Computed values

With r²SCAN+U, at the ground state's structure, we obtain for BLiS₃Sr (space group Pnma) an estimated EC − E_5d(Ce³⁺) of 0.54 eV.
Calculations on AsC₃Si₂₈ (space group I-43m) with B3LYP yield a theoretical energy gap of 0.00 eV.
Calculations on the (0 1 0) CuNiSe₂ surface (space group P-1) with RPBE yield a RPBE-calculated hydrogen adsorption energy ΔE_H* of -0.06 eV.
Calculations on Be4Te3Se (space group I-42m) with r²SCAN+rVV10 yield a net spin moment of 0.00 μB/atom.
With anisotropic Eliashberg theory in r²SCAN, we obtain for CGaMo₂ MAX phase a r2SCAN superconducting critical temperature from the anisotropic Eliashberg equations of 10.8 K. When it is measured, the superconducting temperature is 4 K (roughly).
Calculations on BaEr₂Se₄ (space group Pnma) with r²SCAN+rVV10 yield a density ρ of 6.68 g/cc and a decomposition energy ΔEd (compound minus competing phases) of -71 meV/atom. As measured, BaEr2Se4 (Pnma) has a density of 6.58 g/cm³ (CaFe2O4 type, X-ray).
Calculations on the (0 1 0) MgPd₂Sn₂ surface (space group Pmmn) with RPBE yield a RPBE-calculated oxygen adsorption energy ΔE_O* of 0.14 eV, a *CO adsorption energy ΔE from RPBE of -0.69 eV and a difference in adsorption energy (O minus CO) calculated with the RPBE functional of 0.82 eV.
Calculations on Bi5Ir2O12 (space group C2/m) (compare: mixture) with RPBE against the same mixture relaxed again yield a RPBE energy relative to the mixture of competing phases of 11 meV/atom.
With r2SCAN, we obtain for the (10-12) In₃Tm₅ surface (space group P6₃/mcm) a surface formation energy of 1.05 J/m^2.
Calculations on Mn₈O₄₈Te₈VY₇ (space group P-1) with r²SCAN+U yield a density ρ of 5.47 g/cc and a decomposition energy ΔEd (compound minus competing phases) of 28 meV/atom.
Calculations on Sb2Si3O9 (space group P63/m) with r²SCAN+D4 yield a layer exfoliation energy of 43.09 meV/Å^2.
Calculations on the (0 1 0) HgSe₄Zn₃ surface (space group Pmn2₁) with r²SCAN+rVV10 yield an ionization energy of 5.82 eV.
Calculations on Cu2SnSe2S (space group Cmc21) with r²SCAN+rVV10 yield a net spin moment of 0.00 μB/atom.
Calculations on chalcopyrite silver indium telluride with r²SCAN+rVV10 yield a volume of 33.5 Å³ per atom. In experiments on it, the volume is 33.02 Å³/atom (diffraction).
With the study of a defect (r²SCAN+rVV10, against HSE06's band edges), we obtain for H at an interstitial site (Hᵢ) in cadmium telluride (CdTe) (space group P6₂22) a formation energy of interstitial H⁺ with the Fermi level at the valence band maximum of 0.94 eV and a defect formation energy at mid-gap under the most favorable growth conditions of 1.40 eV.
With HSE06, we obtain for CdZn4S5 (space group P3m1) a net spin moment of 0.00 μB/atom.